First-principles data

Fe3 Mn1 Ni3 [R3m] was studied in DFT (PBEsol) (remark: doubtful), where its formation energy equals 0.02 eV per atom.

Ga4TeS3 [P1] was studied in SevenNet-0+D3(BJ) (machine-learned potential), where its volume equals 23.6 Å³ per atom.

MgNbFeAl [F-43m] was studied in N12 (remark: doubtful), where its mean electronic relative permittivity equals 33.22 and its long-wavelength refractive index (mean over directions) equals 5.763.

S3 Ti2 [R3̄] (ε_[112̄0] = -1.5%, uniaxial) was studied in r2SCAN+D3(BJ)-ATM, where its density of states within about 0.2 eV of the Fermi level equals 0.555 states/eV per atom, its energy relative to the unstrained cell equals 1.760 meV/atom and its uniaxial stress, positive in tension equals -2.282 GPa.

Within hybrid DFT (HSE06), Co1 Ni1 Si2 Ti2 [R3m] is found to have a volume of 14.3 Å³ per atom.

Cd1 Sb2 Sn1 [Pmm2] was studied in PET-OMat-S (machine-learned potential), where its energy relative to the I-42d order equals 10.22 meV/atom.

ordered Hf₀.₅Ti₀.₅MnCu₄Ga₂ [I4/mmm] was studied in DFT (PBEsol), where its volume equals 13.2 Å³ per atom.

Within DFT (r2SCAN), Au1 Bi1 Sr1 [P6̄m2] is found to have a density of 8.909 g/cm³, a mean distance to the nearest neighbour of 3.052 Å, a lattice constant a of 4.810 Å, a lattice constant c of 4.592 Å and a mean distance from the Au site to its 3 nearest neighbours of 2.777 Å.

Within DFT (r2SCAN), Au1 Cs2 H5 [I4mm] ((001) biaxial strain, ε = -2%) is found to have a volume of 22.7 Å³ per atom.

ordered In₀.₅Al₀.₅P₀.₇₅Sb₀.₂₅ [Cm] was studied in MACE-MPA-0+D3(BJ) (machine-learned potential) (remark: without LO-TO splitting), where its highest zone-center phonon equals 432 cm⁻¹.

Within DFT (r2SCAN), Nb2 O10 Ta1 V1 [Cm] (at a pressure of 6 GPa) is found to have a hole mass (harmonic mean over directions) of 1.781 m_e.

Within DFT (PBEsol), La2 Ni1 Sb1 [Pnma] is found to have a volume of 26.5 Å³ per atom.

Within DFT (PBEsol), In2Ge2O5 [P-3m1] (remark: doubtful: the gap is so narrow that the bands may be crossed or inverted) is found to have a calculated band gap of 0.14 eV.

ordered GeSSe₀.₅Te₀.₅ [Pm] ((100) in-plane biaxial strain of +1.5%, no out-of-plane cell relaxation) was studied in HSE06+D3(BJ), where its density of states within about 0.2 eV of the Fermi level equals 0.201 states/eV per atom.

Within DFT (PBEsol), B1 Mn2 Ta1 [Cmcm] is found to have a bulk modulus of 301 GPa.

BeMg3S2Se2 [R3m] (-2.25% biaxial strain in the (10-10) plane, other dimensions held) was studied in DFT (PBEsol), where its hole mass (harmonic mean over directions) equals 0.560 m_e, its energy relative to the unstrained cell equals 10.12 meV/atom and its mean in-plane stress, positive in tension equals -3.389 GPa.

MgSn4Se5 [R-3m] was studied in PET-OMat-S (machine-learned potential), where its shear modulus (Hill average) equals 22.95 GPa, its Young's modulus (Hill average) equals 59.60 GPa, its elastic constant C11 equals 73.78 GPa, its elastic constant C12 equals 29.72 GPa, its elastic constant C13 equals 40.96 GPa and its elastic constant C33 equals 73.83 GPa.

Bi1 O3 Y1 [P3̄m1] was studied in DFT (r2SCAN), where its electron effective mass equals 0.57 electron masses.

Within r2SCAN+D4, C20H10N2 [P-1] (at 1.5 GPa) (remark: doubtful: the cell isn't fully relaxed) is found to have a calculated smallest direct gap of 0.851 eV.

wurtzite LiBr was studied in DFT (PBEsol) (remark: without LO-TO splitting), where its highest zone-center phonon equals 335 cm⁻¹. Experiment gives LiBr (Fm-3m) a highest zone-centre phonon of 171 cm⁻¹ (film, 295 K, far-infrared transmission minimum).

Within DFT-LDA, Co1 Fe1 Sc4 [P4/mmm] (remark: doubtful: it includes the strain energy of another functional's geometry) is found to have a formation energy of -0.23 eV per atom.

Within mBEEF, Cd3 S4 Se2 Sn3 [C2/m] is found to have a hole mass (harmonic mean over directions) of 0.440 m_e.

Ba4 Ni1 [Fdd2] ((001) biaxial strain, ε = +1%) was studied in DFT (PBEsol), where its density of states within about 0.2 eV of the Fermi level equals 0.861 states/eV per atom, its energy relative to the unstrained cell equals 0.649 meV/atom and its mean in-plane stress, positive in tension equals 0.253 GPa.

Pt3 Ta1 [Fm3̄m] (keeping the TaCu₃ lattice) was studied in MS-PBEl, where its density of states within about 0.2 eV of the Fermi level equals 0.610 states/eV per atom and its mean Fermi velocity equals 5.219 10⁵ m/s.